DFT results

| compound | space group | case | theory | remark | mean atomic volume [Å^3/atom] | expt. |
|---|---|---|---|---|---|---|
| trigonal NaInTiF6 | P312 | - | LDA | - | 15.4 | - |
| rhombohedral GaSiP | R3m | - | PBEsol | - | 20.1 | - |
| rhombohedral Ag2BaGeCl6 | R3 | - | PBEsol | - | 26.4 | - |
| tetragonal TiCd2Sn | P4/mmm | - | r²SCAN | - | 20.0 | - |
| tetragonal Na2CdSbH | P4/mmm | - | SCAN | - | 19.3 | - |
| hexagonal SrHgO2 | P63/mmc | - | vdW-DF2 | - | 21.8 | SrHgO2 (P3221): volume 20.14 Å³/atom (diffraction) |
| orthorhombic MoCuAl | Imma | - | r²SCAN | - | 13.5 | - |
| orthorhombic gold(II) fluoride | Cmce | uniaxial strain ε = +2% along [001] | rVV10 | - | 15.8 | - |
| cubic Ca2AuSi | Fm-3m | - | vdW-DF-cx | - | 22.6 | - |
| PdNiGe | P4/nmm | - | r2SCAN+rVV10 | - | 13.3 | - |
| ScAlN2 | R-3m | -0.8% uniaxial strain along [11-20] | WC | - | 9.8 | - |
| Au2AgGa | I4/mmm | - | PET-OMat-S (machine-learned potential) | doubtful: it relaxed to a cell whose proportions differ from the given one's by over 8% | 17.7 | - |
| tetragonal K2TeCl4I2 | I4/m | - | PBEsol | - | 33.7 | - |
| monoclinic ZrV2S2Se4 | C2 | - | rVV10 | - | 21.7 | - |
| tetragonal YZr2Cu | P4mm | - | r²SCAN | - | 22.3 | - |
| tetragonal Nb2Pt | I4/mcm | - | AM05 | - | 17.3 | - |